{"formula": "Cl6CsNb", "sg": "R-3", "xc": "r2SCAN+rVV10", "calculated electronic band gap [eV]": 2.54}
{"formula": "Bi6INi", "sg": "C2/m", "xc": "r2SCAN+rVV10", "calculated electronic band gap [eV]": 0.00}
{"formula": "Hf3NbTc2Ge3", "sg": "Amm2", "xc": "GGA-PBEsol", "calculated electronic band gap [eV]": 0.00}
{"formula": "AgO", "sg": "C2", "xc": "r²SCAN", "calculated electronic band gap [eV]": 0.00, "measured": "AgO (P21/c): band gap = 1.1 eV (upper end of a quoted experimental range)"}
{"formula": "NiTa4Te4", "sg": "P4/mcc", "xc": "r2SCAN+rVV10", "calculated electronic band gap [eV]": 0.00}
{"formula": "LaBi3O4S2", "sg": "C2/m", "xc": "HSE", "calculated electronic band gap [eV]": 1.83}
{"formula": "KNO2W", "sg": "P4mm", "xc": "DD-r2SCANH with spin-orbit coupling", "calculated electronic band gap [eV]": 3.43}
{"formula": "As2Mn3", "sg": "P42/nmc", "xc": "HSE", "calculated electronic band gap [eV]": 1.21}
{"formula": "Te7O12F4", "sg": "C2", "xc": "HSE", "calculated electronic band gap [eV]": 4.37}
{"formula": "BaBeO4Si", "sg": "P31c", "xc": "HSE", "calculated electronic band gap [eV]": 6.39}
{"formula": "CsF6Sb", "sg": "R-3m", "xc": "r²SCAN", "calculated electronic band gap [eV]": 6.32}
{"formula": "F2O2TlV", "sg": "P21", "xc": "PBE0", "calculated electronic band gap [eV]": 4.17}